Relaxed structures from a DFT study of Sc on Ga's site in GaSb (F-43m)

They can include metastable forms and reference structures, such as a clean host or a free molecule. Learned potentials proposed many of the starting structures, and made any amorphous part.

A periodic cell (Ga63Sb64Sc), relaxed in r2SCAN+rVV10:
128
Lattice="-12.2093 0 12.2093 0 12.2093 12.2093 -12.2093 12.2093 0" pbc="T T T"
Ga -3.074 3.074 0.001
Ga -6.096 6.095 0.008
Ga -6.105 3.052 3.055
Ga -0.001 3.073 3.075
Ga -9.156 6.105 3.054
Ga -3.052 6.107 3.055
Ga -12.213 9.116 3.095
Ga -6.105 9.16 3.053
Ga -9.134 12.21 3.076
Sb -4.576 4.578 4.579
Sb -7.63 7.631 4.58
Sb -10.686 10.682 4.581
Sb -13.739 13.733 4.579
Ga -6.104 0.002 6.106
Ga -9.156 3.052 6.105
Ga -12.203 6.095 6.115
Ga -6.105 6.103 6.106
Ga -0.005 6.095 6.098
Ga -15.26 9.154 6.11
Ga -9.157 9.159 6.104
Ga -3.05 9.16 6.109
Ga -12.212 12.209 6.106
Ga -6.106 12.203 6.105
Ga -15.261 15.262 6.107
Ga -9.156 15.26 6.107
Sb -7.632 4.577 7.634
Sb -10.681 7.632 7.631
Sb -4.579 7.63 7.631
Sb -13.735 10.681 7.633
Sb -7.632 10.682 7.633
Sb -16.786 13.735 7.632
Sb -10.683 13.733 7.63
Sb -13.735 16.786 7.634
Ga -12.208 3.073 9.137
Ga -3.077 12.212 9.134
Ga -15.259 6.105 9.16
Ga -9.156 6.108 9.159
Ga -3.051 6.107 9.159
Ga -18.31 9.155 9.16
Ga -12.208 9.157 9.158
Ga -6.102 9.16 9.159
Ga -15.261 12.209 9.158
Ga -9.157 12.21 9.159
Ga -18.312 15.261 9.158
Ga -12.207 15.261 9.158
Ga -6.105 15.26 9.159
Ga -9.157 18.31 9.159
Sb -10.681 4.58 10.683
Sb -13.735 7.631 10.684
Sb -7.629 7.632 10.683
Sb -16.787 10.681 10.684
Sb -10.683 10.682 10.684
Sb -4.579 10.683 10.688
Sb -19.84 13.734 10.68
Sb -13.735 13.735 10.684
Sb -7.629 13.734 10.684
Sb -16.786 16.786 10.683
Sb -10.683 16.788 10.685
Sb -13.734 19.841 10.685
Ga -9.135 3.073 12.21
Ga -12.209 6.105 12.21
Ga -6.112 6.095 12.206
Ga -15.261 9.157 12.211
Ga -9.156 9.156 12.211
Ga -18.314 12.209 12.207
Ga -12.209 12.21 12.211
Ga -6.104 12.21 12.214
Ga -15.261 15.261 12.212
Ga -9.156 15.261 12.21
Ga -12.208 18.316 12.212
Ga -15.299 21.328 12.216
Sc -12.211 24.362 12.21
Sb -13.736 4.58 13.737
Sb -16.787 7.632 13.738
Sb -10.683 7.63 13.736
Sb -19.838 10.681 13.732
Sb -13.734 10.683 13.736
Sb -7.63 10.681 13.737
Sb -16.789 13.734 13.736
Sb -10.682 13.736 13.737
Sb -4.577 13.735 13.741
Sb -19.833 16.793 13.738
Sb -13.733 16.788 13.736
Sb -7.631 16.785 13.738
Sb -16.811 19.814 13.739
Sb -10.681 19.84 13.738
Sb -22.825 13.803 13.804
Sb -13.835 22.789 13.84
Ga -9.158 6.106 15.262
Ga -12.209 9.157 15.263
Ga -6.107 9.155 15.262
Ga -15.261 12.21 15.263
Ga -9.156 12.208 15.263
Ga -18.312 15.26 15.263
Ga -12.21 15.261 15.264
Ga -15.261 18.31 15.263
Ga -15.299 24.414 15.3
Sb -13.736 7.632 16.79
Sb -16.785 10.682 16.788
Sb -10.682 10.681 16.789
Sb -19.828 13.734 16.8
Sb -13.735 13.734 16.791
Sb -7.631 13.734 16.788
Sb -22.89 16.794 16.796
Sb -16.787 16.787 16.788
Sb -10.682 16.786 16.788
Sb -19.839 19.839 16.789
Sb -13.738 19.812 16.814
Sb -16.807 22.885 16.81
Ga -9.157 9.154 18.313
Ga -12.205 12.21 18.316
Ga -15.262 15.26 18.314
Ga -18.313 18.313 18.316
Sb -13.731 10.683 19.841
Sb -16.802 13.735 19.827
Sb -10.678 13.735 19.842
Sb -19.839 16.787 19.842
Sb -13.736 16.793 19.834
Sb -22.889 19.814 19.817
Sb -16.786 19.838 19.842
Sb -19.819 22.885 19.822
Ga -24.413 21.328 21.33
Ga -21.329 24.413 21.331
Sb -13.803 13.803 22.826
Sb -22.791 22.791 22.795
Sb -16.795 16.794 22.892
Sb -19.814 19.812 22.89
Ga -21.325 21.325 24.415

A periodic cell (Ga63Sb64Sc, charge -1, net moment 1 μB), relaxed in r2SCAN+rVV10:
128
Lattice="-12.2093 0 12.2093 0 12.2093 12.2093 -12.2093 12.2093 0" pbc="T T T"
Ga -9.16 6.115 3.049
Ga -6.099 3.053 3.054
Sb -13.724 13.737 4.545
Sb -4.572 4.577 4.579
Sb -7.629 7.634 4.579
Sb -10.672 10.698 4.551
Ga -9.155 3.053 6.111
Ga -12.212 6.106 6.106
Ga -6.108 6.1 6.1
Ga -0.007 6.053 6.057
Ga -9.173 9.167 6.092
Ga -3.053 9.157 6.113
Ga -12.215 12.206 6.08
Ga -6.12 12.196 6.089
Ga -15.254 15.244 6.092
Sb -7.628 4.578 7.636
Sb -10.679 7.627 7.632
Sb -4.582 7.629 7.627
Sb -13.733 10.685 7.627
Sb -7.631 10.676 7.633
Sb -16.79 13.733 7.627
Sb -10.685 13.728 7.622
Sb -13.741 16.784 7.632
Ga -15.26 6.099 9.159
Ga -9.166 6.097 9.169
Ga -3.045 6.128 9.162
Ga -12.214 9.154 9.154
Ga -6.093 9.16 9.16
Ga -15.265 12.206 9.154
Ga -9.159 12.211 9.156
Ga -18.325 15.245 9.165
Ga -12.207 15.256 9.152
Ga -6.099 15.263 9.173
Ga -9.132 18.286 9.173
Sb -10.665 4.554 10.7
Sb -13.732 7.625 10.686
Sb -7.629 7.631 10.681
Sb -16.791 10.685 10.685
Sb -10.683 10.679 10.681
Sb -4.585 10.675 10.725
Sb -19.87 13.737 10.694
Sb -13.736 13.733 10.681
Sb -7.629 13.73 10.688
Sb -16.784 16.786 10.676
Sb -10.69 16.783 10.69
Sb -13.723 19.881 10.696
Sc -1.434 10.808 10.777
Ga -18.313 6.107 12.206
Ga -12.211 6.082 12.208
Ga -6.154 6.051 12.201
Ga -15.266 9.154 12.205
Ga -9.16 9.152 12.213
Ga -18.336 12.206 12.206
Ga -12.211 12.206 12.209
Ga -6.099 12.232 12.247
Ga -15.265 15.257 12.211
Ga -9.156 15.263 12.216
Ga -12.194 18.337 12.227
Ga -21.47 15.152 12.298
Ga -15.33 21.331 12.405
Sb -23.117 13.489 13.505
Sb -16.786 7.628 13.739
Sb -10.683 7.619 13.735
Sb -19.865 10.698 13.746
Sb -13.737 10.678 13.737
Sb -7.632 10.678 13.738
Sb -16.793 13.73 13.733
Sb -10.682 13.728 13.737
Sb -4.552 13.744 13.748
Sb -19.88 16.729 13.726
Sb -13.728 16.783 13.728
Sb -7.627 16.79 13.738
Sb -10.675 19.867 13.743
Sb -13.62 22.99 13.661
Sb -13.718 4.553 13.751
Sb -16.857 19.748 13.785
Ga -18.326 9.168 15.246
Ga -21.456 12.301 15.172
Ga -24.329 15.151 15.155
Ga -12.24 21.396 15.244
Ga -15.232 24.374 15.234
Ga -15.25 6.096 15.251
Ga -12.205 9.153 15.261
Ga -15.263 12.211 15.262
Ga -9.151 12.21 15.268
Ga -18.325 15.249 15.267
Ga -12.205 15.263 15.264
Ga -21.372 18.285 15.256
Ga -15.245 18.285 15.289
Ga -18.324 21.366 15.282
Sb -22.904 16.73 16.746
Sb -13.737 7.63 16.787
Sb -16.785 10.676 16.786
Sb -10.679 10.68 16.788
Sb -19.859 13.709 16.767
Sb -13.73 13.73 16.789
Sb -7.626 13.737 16.792
Sb -16.787 16.764 16.794
Sb -10.68 16.789 16.79
Sb -19.845 19.816 16.783
Sb -13.732 19.845 16.786
Sb -16.78 22.89 16.786
Ga -12.173 12.235 18.32
Ga -21.362 15.249 18.3
Ga -15.245 15.261 18.321
Ga -18.311 18.303 18.317
Ga -21.348 21.364 18.306
Ga -15.264 21.361 18.317
Ga -18.315 24.408 18.313
Sb -13.693 10.672 19.819
Sb -16.81 13.743 19.818
Sb -19.834 16.764 19.838
Sb -13.723 16.782 19.849
Sb -22.848 19.755 19.777
Sb -16.788 19.833 19.841
Sb -19.841 22.89 19.846
Sb -10.669 13.746 19.866
Ga -24.227 21.344 21.301
Ga -15.232 12.379 21.383
Ga -12.231 15.246 21.399
Ga -18.311 21.362 21.365
Ga -21.392 24.375 21.394
Sb -16.778 16.782 22.903
Sb -19.843 19.845 22.895
Sb -22.961 23.001 23.016
Sb -13.541 13.708 23.084
Ga -15.229 15.244 24.396
Ga -21.383 21.397 24.391

A periodic cell (Ga26Sb27Sc, charge -1, net moment 1 μB), relaxed in HSE06:
54
Lattice="9.157 0 -9.157 0 9.157 -9.157 9.157 9.157 0" pbc="T T T"
Ga 12.078 12.089 -18.257
Ga 15.176 15.23 -18.083
Sb 10.378 10.439 -17.075
Sb 16.856 16.881 -16.79
Sb 13.654 13.607 -16.74
Ga 12.092 9.294 -15.364
Ga 9.192 12.09 -15.376
Ga 9.132 6.143 -15.23
Ga 6.113 9.136 -15.233
Ga 15.29 12.199 -15.197
Ga 12.23 15.237 -15.227
Sb 10.719 13.601 -13.806
Sb 10.7 7.685 -13.734
Sb 13.727 10.647 -13.733
Sb 7.631 10.716 -13.715
Sb 16.814 13.739 -13.683
Sb 13.745 16.782 -13.703
Ga 9.386 15.217 -12.272
Ga 6.127 6.11 -12.169
Ga 12.231 6.178 -12.178
Ga 3.063 9.134 -12.17
Ga 9.163 9.18 -12.192
Ga 12.262 12.196 -12.17
Ga 6.124 12.263 -12.169
Ga 9.165 3.058 -12.127
Ga 15.36 9.405 -12.084
Sb 10.726 4.62 -10.652
Sb 4.585 10.715 -10.657
Sb 7.649 7.656 -10.648
Sb 13.768 7.675 -10.601
Sb 10.697 10.696 -10.644
Sb 13.768 13.737 -10.64
Sb 7.668 13.813 -10.633
Sb 10.658 16.876 -10.59
Sb 17.09 10.69 -10.361
Ga 3.068 6.141 -9.161
Ga 6.163 3.054 -9.132
Ga 9.171 6.115 -9.122
Ga 6.109 9.178 -9.128
Ga 12.234 9.194 -9.079
Ga 9.195 12.242 -9.103
Sb 7.639 4.619 -7.57
Sb 10.708 7.638 -7.586
Sb 4.566 7.684 -7.593
Sb 7.659 10.693 -7.596
Sb 13.765 10.729 -7.574
Sb 10.703 13.794 -7.592
Ga 3.07 3.102 -6.062
Ga 6.119 6.179 -6.058
Ga 9.217 9.19 -6.052
Sb 4.6 4.643 -4.536
Sb 7.704 7.664 -4.513
Sb 10.721 10.725 -4.52
Sc 7.788 7.77 -1.35

A periodic cell (Ga26Sb27Sc, charge -3, net moment 1 μB), relaxed in HSE06 with forces of up to 0.11 eV/Å left:
54
Lattice="9.157 0 -9.157 0 9.157 -9.157 9.157 9.157 0" pbc="T T T"
Ga 12.084 12.109 -18.224
Ga 15.229 15.377 -18.099
Sb 10.38 10.397 -17.092
Sb 13.717 13.693 -16.798
Sb 17.011 17.095 -16.781
Ga 9.181 12.05 -15.401
Ga 9.091 6.182 -15.257
Ga 12.106 9.302 -15.338
Ga 12.254 15.225 -15.257
Ga 15.275 12.226 -15.217
Ga 15.266 18.282 -15.241
Sb 10.765 13.549 -13.867
Sb 10.71 7.661 -13.731
Sb 13.784 10.638 -13.709
Sb 7.611 10.713 -13.712
Sb 16.822 13.742 -13.692
Sb 13.727 16.787 -13.697
Ga 9.433 15.147 -12.325
Ga 6.111 6.094 -12.17
Ga 9.164 9.167 -12.204
Ga 12.275 12.165 -12.184
Ga 9.121 3.021 -12.114
Ga 12.228 6.18 -12.141
Ga 3.024 9.119 -12.14
Ga 6.155 12.282 -12.14
Ga 15.362 9.387 -12.019
Sb 10.712 4.591 -10.669
Sb 4.571 10.735 -10.656
Sb 7.767 13.837 -10.707
Sb 7.645 7.642 -10.641
Sb 13.653 7.772 -10.597
Sb 10.689 10.69 -10.641
Sb 13.756 13.719 -10.625
Sb 10.565 16.85 -10.607
Sb 17.211 10.651 -10.265
Ga 3.038 6.158 -9.185
Ga 15.328 12.134 -9.176
Ga 9.16 6.068 -9.119
Ga 6.098 9.185 -9.125
Ga 9.195 12.262 -9.132
Ga 12.175 9.194 -9.037
Sb 7.601 4.574 -7.584
Sb 10.67 7.617 -7.566
Sb 4.564 7.67 -7.586
Sb 7.67 10.708 -7.6
Sb 13.745 10.732 -7.565
Sb 10.694 13.806 -7.585
Ga 3.068 3.114 -6.049
Ga 6.148 6.178 -6.047
Ga 9.192 9.166 -6.035
Sb 4.607 4.652 -4.514
Sb 7.759 7.616 -4.495
Sb 10.706 10.727 -4.52
Sc 7.661 7.764 -1.35

A periodic cell (Ga26Sb27Sc), relaxed in DD-RSH-CAM with forces of up to 0.14 eV/Å left:
54
Lattice="9.157 0 -9.157 0 9.157 -9.157 9.157 9.157 0" pbc="T T T"
Sb 10.665 10.699 -16.81
Sb 13.709 13.715 -16.795
Sb 16.669 16.684 -16.659
Ga 12.2 9.201 -15.272
Ga 15.263 12.216 -15.263
Ga 9.167 6.078 -15.215
Sb 10.676 13.717 -13.76
Sb 10.691 7.653 -13.742
Sb 7.639 10.699 -13.729
Sb 13.729 10.695 -13.741
Sb 16.794 13.722 -13.716
Sb 13.734 16.801 -13.735
Ga 9.163 3.063 -12.203
Ga 6.106 6.109 -12.206
Ga 12.214 6.126 -12.208
Ga 9.157 9.158 -12.208
Ga 15.261 9.203 -12.208
Ga 12.207 12.216 -12.207
Sb 10.815 16.684 -10.795
Sb 10.69 4.593 -10.686
Sb 7.632 7.636 -10.681
Sb 13.747 7.652 -10.685
Sb 4.588 10.7 -10.678
Sb 10.684 10.689 -10.683
Sb 16.778 10.738 -10.688
Sb 13.755 13.721 -10.675
Sb 7.641 13.751 -10.674
Ga 12.197 3.048 -9.158
Ga 9.157 6.104 -9.156
Ga 15.221 6.077 -9.156
Ga 6.106 9.159 -9.155
Ga 12.21 9.158 -9.155
Ga 9.159 12.208 -9.154
Sc 9.126 18.129 -9.186
Ga 6.107 3.063 -9.144
Ga 3.1 6.076 -9.141
Sb 7.629 4.593 -7.622
Sb 10.682 7.636 -7.631
Sb 4.576 7.651 -7.62
Sb 7.632 10.689 -7.628
Sb 13.727 10.697 -7.632
Sb 10.679 13.746 -7.632
Ga 6.077 0.035 -6.072
Ga 9.162 3.048 -6.119
Ga 3.051 3.068 -6.101
Ga 6.109 6.125 -6.095
Ga 12.208 6.107 -6.106
Ga 9.159 9.158 -6.102
Sb 4.581 4.596 -4.575
Sb 7.63 7.653 -4.563
Sb 10.678 10.697 -4.582
Ga 3.084 0.035 -3.078
Ga 9.162 6.079 -3.09
Ga 6.114 3.071 -3.047

A periodic cell (Ga26Sb27Sc, charge -1, net moment 1 μB), relaxed in DD-RSH-CAM:
54
Lattice="9.157 0 -9.157 0 9.157 -9.157 9.157 9.157 0" pbc="T T T"
Ga 12.065 12.072 -18.259
Ga 15.174 15.228 -18.069
Sb 10.348 10.406 -17.105
Sb 16.872 16.894 -16.796
Sb 13.644 13.595 -16.743
Ga 12.078 9.295 -15.378
Ga 9.19 12.074 -15.39
Ga 9.136 6.144 -15.227
Ga 6.114 9.138 -15.233
Ga 15.288 12.2 -15.196
Ga 12.23 15.235 -15.227
Sb 10.717 13.59 -13.816
Sb 10.706 7.687 -13.731
Sb 13.717 10.642 -13.743
Sb 7.631 10.72 -13.71
Sb 16.813 13.739 -13.683
Sb 13.745 16.78 -13.703
Ga 9.4 15.217 -12.273
Ga 6.128 6.112 -12.168
Ga 12.238 6.181 -12.175
Ga 3.063 9.137 -12.168
Ga 9.163 9.18 -12.193
Ga 12.263 12.196 -12.171
Ga 6.128 12.274 -12.166
Ga 9.166 3.057 -12.125
Ga 15.358 9.42 -12.087
Sb 10.729 4.621 -10.651
Sb 4.59 10.72 -10.659
Sb 7.65 7.656 -10.646
Sb 13.778 7.682 -10.599
Sb 10.698 10.696 -10.647
Sb 13.768 13.738 -10.641
Sb 7.674 13.825 -10.627
Sb 10.652 16.891 -10.573
Sb 17.103 10.679 -10.349
Ga 3.069 6.143 -9.158
Ga 6.165 3.052 -9.131
Ga 9.172 6.113 -9.122
Ga 6.108 9.178 -9.129
Ga 12.233 9.195 -9.078
Ga 9.195 12.242 -9.104
Sb 7.64 4.621 -7.567
Sb 10.708 7.635 -7.585
Sb 4.569 7.685 -7.588
Sb 7.657 10.694 -7.595
Sb 13.764 10.73 -7.574
Sb 10.703 13.794 -7.592
Ga 3.07 3.104 -6.062
Ga 6.122 6.182 -6.05
Ga 9.218 9.192 -6.053
Sb 4.599 4.643 -4.537
Sb 7.706 7.672 -4.504
Sb 10.722 10.728 -4.521
Sc 7.78 7.765 -1.357

A periodic cell (Ga26Sb27Sc, charge -2), relaxed in DD-RSH-CAM:
54
Lattice="9.157 0 -9.157 0 9.157 -9.157 9.157 9.157 0" pbc="T T T"
Ga 12.057 12.069 -18.271
Ga 15.138 15.255 -18.084
Sb 10.364 10.399 -17.085
Sb 13.651 13.583 -16.753
Sb 16.885 16.891 -16.843
Ga 9.175 12.073 -15.399
Ga 12.115 9.324 -15.342
Ga 15.276 18.283 -15.266
Ga 9.132 6.165 -15.237
Ga 15.294 12.199 -15.193
Ga 12.237 15.214 -15.225
Sb 10.718 13.568 -13.816
Sb 10.715 7.688 -13.729
Sb 7.619 10.714 -13.715
Sb 13.768 10.655 -13.689
Sb 16.823 13.748 -13.69
Sb 13.741 16.792 -13.712
Ga 9.403 15.225 -12.306
Ga 6.119 6.111 -12.177
Ga 12.226 6.175 -12.157
Ga 9.163 9.178 -12.196
Ga 12.266 12.192 -12.159
Ga 6.143 12.288 -12.152
Ga 12.195 18.282 -12.165
Ga 9.137 3.019 -12.133
Ga 15.401 9.435 -12.028
Sb 10.707 4.596 -10.675
Sb 4.588 10.716 -10.67
Sb 7.649 7.649 -10.646
Sb 13.724 7.684 -10.576
Sb 10.691 10.693 -10.635
Sb 13.759 13.75 -10.63
Sb 7.683 13.867 -10.626
Sb 10.604 16.888 -10.57
Sb 17.242 10.707 -10.22
Ga 3.056 6.167 -9.164
Ga 15.315 12.167 -9.172
Ga 9.163 6.082 -9.126
Ga 6.104 9.177 -9.128
Ga 12.212 9.178 -9.059
Ga 9.187 12.259 -9.108
Sb 7.608 4.593 -7.59
Sb 10.701 7.606 -7.583
Sb 4.572 7.687 -7.575
Sb 7.665 10.691 -7.598
Sb 13.748 10.735 -7.582
Sb 10.706 13.802 -7.589
Ga 3.081 3.112 -6.053
Ga 6.142 6.18 -6.056
Ga 9.228 9.173 -6.064
Sb 4.608 4.66 -4.526
Sb 7.742 7.659 -4.537
Sb 10.717 10.73 -4.537
Sc 7.724 7.824 -1.415

A periodic cell (Ga26Sb27Sc, charge -4), relaxed in DD-RSH-CAM:
54
Lattice="9.157 0 -9.157 0 9.157 -9.157 9.157 9.157 0" pbc="T T T"
Sc 9.448 9.67 -18.033
Sb 17.162 16.729 -17.138
Sb 13.815 13.9 -16.75
Sb 11.075 11.148 -16.397
Ga 15.468 17.944 -15.544
Ga 15.235 12.221 -15.272
Ga 9.151 12.358 -15.101
Ga 12.321 15.411 -15.149
Sb 7.591 10.58 -13.916
Sb 10.658 7.582 -13.776
Sb 13.734 10.677 -13.729
Sb 16.73 13.82 -13.748
Sb 13.749 17.154 -13.722
Sb 10.729 13.903 -13.648
Ga 9.134 9.171 -12.273
Ga 6.015 11.949 -12.297
Ga 18.261 12.265 -12.252
Ga 15.153 15.394 -12.316
Ga 15.294 9.23 -12.176
Ga 12.201 12.226 -12.224
Ga 9.1 15.241 -12.096
Ga 11.9 17.937 -12.027
Sb 7.524 13.563 -10.782
Sb 10.687 4.602 -10.679
Sb 13.781 7.629 -10.684
Sb 7.612 7.655 -10.702
Sb 4.387 10.566 -10.742
Sb 10.686 10.656 -10.699
Sb 16.805 10.755 -10.675
Sb 13.733 13.818 -10.729
Sb 10.312 16.727 -10.326
Ga 6.029 9.167 -9.187
Ga 9.137 12.186 -9.171
Ga 3.216 12.348 -9.175
Ga 15.225 12.254 -9.206
Ga 12.102 15.191 -9.186
Ga 6.228 15.25 -9.197
Ga 9.17 6.151 -9.143
Ga 12.265 9.182 -9.141
Sb 4.527 7.577 -7.663
Sb 7.636 4.602 -7.628
Sb 10.713 7.675 -7.597
Sb 13.881 10.629 -7.604
Sb 7.602 10.654 -7.632
Sb 10.741 13.593 -7.576
Ga 9.145 15.187 -6.198
Ga 6.079 6.092 -6.102
Ga 3.06 9.101 -6.098
Ga 9.159 9.18 -6.05
Ga 12.254 12.015 -6.062
Sb 4.574 4.515 -4.581
Sb 7.618 7.625 -4.537
Sb 10.696 10.637 -4.442
Ga 3.064 6.095 -3.069

A periodic cell (Ga26Sb27Sc, charge -3, net moment 1 μB), relaxed in DD-RSH-CAM:
54
Lattice="9.157 0 -9.157 0 9.157 -9.157 9.157 9.157 0" pbc="T T T"
Ga 12.079 12.094 -18.231
Ga 15.234 15.369 -18.08
Sb 10.36 10.383 -17.102
Sb 13.705 13.682 -16.803
Sb 17.025 17.104 -16.789
Ga 9.17 12.042 -15.402
Ga 9.092 6.177 -15.26
Ga 12.098 9.292 -15.349
Ga 12.259 15.227 -15.255
Ga 15.275 12.232 -15.218
Ga 15.262 18.279 -15.244
Sb 10.766 13.544 -13.875
Sb 10.707 7.662 -13.73
Sb 13.772 10.639 -13.725
Sb 7.609 10.704 -13.707
Sb 16.821 13.744 -13.69
Sb 13.723 16.789 -13.689
Ga 9.44 15.144 -12.32
Ga 6.111 6.096 -12.17
Ga 9.164 9.166 -12.2
Ga 12.276 12.168 -12.181
Ga 9.126 3.02 -12.118
Ga 12.233 6.183 -12.139
Ga 3.025 9.129 -12.139
Ga 6.161 12.291 -12.144
Ga 15.361 9.405 -12.031
Sb 10.714 4.593 -10.666
Sb 4.586 10.741 -10.663
Sb 7.763 13.842 -10.696
Sb 7.643 7.643 -10.642
Sb 13.676 7.773 -10.598
Sb 10.688 10.693 -10.642
Sb 13.756 13.724 -10.626
Sb 10.568 16.857 -10.596
Sb 17.209 10.641 -10.27
Ga 3.037 6.154 -9.176
Ga 15.323 12.132 -9.172
Ga 9.16 6.074 -9.121
Ga 6.101 9.188 -9.126
Ga 9.192 12.26 -9.127
Ga 12.176 9.193 -9.038
Sb 7.605 4.579 -7.589
Sb 10.67 7.614 -7.563
Sb 4.574 7.668 -7.585
Sb 7.664 10.71 -7.598
Sb 13.737 10.733 -7.562
Sb 10.692 13.798 -7.582
Ga 3.072 3.119 -6.045
Ga 6.15 6.176 -6.04
Ga 9.189 9.169 -6.036
Sb 4.608 4.655 -4.511
Sb 7.753 7.624 -4.484
Sb 10.708 10.73 -4.528
Sc 7.666 7.751 -1.357

A periodic cell (Ga26Sb27Sc), relaxed in HSE06:
54
Lattice="9.157 0 -9.157 0 9.157 -9.157 9.157 9.157 0" pbc="T T T"
Sb 10.682 10.714 -16.791
Sb 13.712 13.718 -16.794
Sb 16.668 16.682 -16.659
Ga 12.206 9.195 -15.266
Ga 15.263 12.216 -15.263
Ga 9.165 6.077 -15.216
Sb 10.677 13.718 -13.758
Sb 10.688 7.649 -13.739
Sb 7.636 10.697 -13.731
Sb 13.73 10.695 -13.741
Sb 16.792 13.723 -13.719
Sb 13.734 16.795 -13.735
Ga 9.161 3.067 -12.209
Ga 6.108 6.107 -12.204
Ga 12.213 6.124 -12.207
Ga 9.157 9.159 -12.209
Ga 15.256 9.199 -12.212
Ga 12.207 12.216 -12.207
Sb 10.816 16.682 -10.797
Sb 10.688 4.591 -10.685
Sb 7.631 7.638 -10.681
Sb 13.744 7.649 -10.683
Sb 4.585 10.698 -10.68
Sb 10.684 10.689 -10.682
Sb 16.763 10.75 -10.702
Sb 7.638 13.749 -10.677
Sb 13.752 13.722 -10.677
Ga 12.202 3.053 -9.157
Ga 9.158 6.107 -9.156
Ga 15.221 6.076 -9.155
Ga 6.106 9.161 -9.155
Ga 12.211 9.16 -9.155
Ga 9.159 12.211 -9.155
Sc 9.129 18.147 -9.184
Ga 6.102 3.067 -9.146
Ga 3.098 6.075 -9.143
Sb 7.63 4.592 -7.624
Sb 4.578 7.648 -7.623
Sb 10.683 7.638 -7.631
Sb 7.632 10.689 -7.629
Sb 13.731 10.695 -7.63
Sb 10.681 13.743 -7.63
Ga 6.075 0.028 -6.07
Ga 3.054 3.065 -6.1
Ga 9.161 3.053 -6.113
Ga 6.109 6.123 -6.097
Ga 12.207 6.106 -6.107
Ga 9.159 9.16 -6.101
Sb 4.58 4.595 -4.575
Sb 7.631 7.65 -4.566
Sb 10.681 10.695 -4.579
Ga 3.086 0.028 -3.08
Ga 9.163 6.077 -3.091
Ga 6.112 3.068 -3.048

A periodic cell (Ga26Sb27Sc, charge -1, atomic moments summing to 0.6 μB), relaxed in HSE06:
54
Lattice="9.157 0 -9.157 0 9.157 -9.157 9.157 9.157 0" pbc="T T T"
Ga 12.085 12.095 -18.26
Ga 15.172 15.226 -18.085
Sb 10.387 10.455 -17.066
Sb 16.844 16.87 -16.785
Sb 13.654 13.608 -16.737
Ga 12.094 9.29 -15.362
Ga 9.188 12.095 -15.37
Ga 9.134 6.142 -15.229
Ga 6.11 9.138 -15.232
Ga 15.291 12.2 -15.198
Ga 12.229 15.239 -15.227
Sb 10.721 13.603 -13.805
Sb 10.699 7.683 -13.73
Sb 7.63 10.714 -13.713
Sb 13.727 10.651 -13.734
Sb 16.814 13.739 -13.684
Sb 13.746 16.78 -13.703
Ga 9.384 15.214 -12.276
Ga 6.126 6.108 -12.169
Ga 12.231 6.177 -12.177
Ga 3.065 9.135 -12.173
Ga 9.162 9.179 -12.191
Ga 12.262 12.196 -12.169
Ga 6.123 12.263 -12.169
Ga 9.167 3.061 -12.13
Ga 15.356 9.404 -12.087
Sb 10.724 4.621 -10.652
Sb 4.586 10.712 -10.659
Sb 7.647 7.654 -10.649
Sb 13.767 7.674 -10.6
Sb 10.697 10.695 -10.645
Sb 13.767 13.737 -10.64
Sb 7.668 13.813 -10.633
Sb 10.663 16.865 -10.601
Sb 17.085 10.697 -10.367
Ga 3.069 6.139 -9.159
Ga 6.161 3.056 -9.129
Ga 9.172 6.116 -9.122
Ga 6.11 9.177 -9.129
Ga 12.234 9.194 -9.08
Ga 9.196 12.242 -9.103
Sb 7.639 4.62 -7.572
Sb 10.708 7.639 -7.586
Sb 4.569 7.682 -7.593
Sb 7.66 10.692 -7.596
Sb 13.763 10.728 -7.574
Sb 10.703 13.792 -7.591
Ga 3.07 3.103 -6.061
Ga 6.121 6.177 -6.057
Ga 9.218 9.189 -6.053
Sb 4.599 4.643 -4.535
Sb 7.704 7.664 -4.514
Sb 10.721 10.725 -4.522
Sc 7.792 7.776 -1.346

A periodic cell (Ga26Sb27Sc, charge -2), relaxed in HSE06 with forces of up to 0.10 eV/Å left:
54
Lattice="9.157 0 -9.157 0 9.157 -9.157 9.157 9.157 0" pbc="T T T"
Ga 12.071 12.088 -18.266
Ga 15.136 15.246 -18.096
Sb 10.396 10.433 -17.056
Sb 16.848 16.869 -16.83
Sb 13.66 13.592 -16.743
Ga 9.181 12.089 -15.386
Ga 12.127 9.32 -15.329
Ga 15.27 18.287 -15.259
Ga 9.129 6.164 -15.239
Ga 15.295 12.197 -15.191
Ga 12.233 15.217 -15.226
Sb 10.723 13.578 -13.803
Sb 10.712 7.684 -13.728
Sb 7.625 10.71 -13.718
Sb 13.778 10.66 -13.678
Sb 16.824 13.747 -13.692
Sb 13.741 16.788 -13.712
Ga 9.385 15.22 -12.312
Ga 6.118 6.106 -12.178
Ga 12.222 6.169 -12.158
Ga 3.043 9.128 -12.173
Ga 9.164 9.175 -12.195
Ga 12.267 12.19 -12.159
Ga 6.135 12.275 -12.161
Ga 9.139 3.029 -12.133
Ga 15.4 9.42 -12.028
Sb 10.706 4.598 -10.672
Sb 4.584 10.711 -10.665
Sb 7.646 7.648 -10.65
Sb 13.714 7.667 -10.567
Sb 10.691 10.692 -10.635
Sb 13.756 13.749 -10.63
Sb 7.671 13.852 -10.635
Sb 10.619 16.865 -10.608
Sb 17.232 10.738 -10.225
Ga 6.157 3.022 -9.166
Ga 3.055 6.166 -9.165
Ga 9.163 6.087 -9.127
Ga 6.105 9.174 -9.126
Ga 12.213 9.175 -9.062
Ga 9.186 12.26 -9.11
Sb 7.614 4.595 -7.59
Sb 10.701 7.612 -7.585
Sb 4.573 7.683 -7.578
Sb 7.665 10.691 -7.598
Sb 13.749 10.732 -7.585
Sb 10.705 13.801 -7.59
Ga 3.078 3.107 -6.056
Ga 6.143 6.174 -6.062
Ga 9.228 9.171 -6.066
Sb 7.748 7.648 -4.551
Sb 4.606 4.657 -4.53
Sb 10.713 10.729 -4.536
Sc 7.732 7.857 -1.409
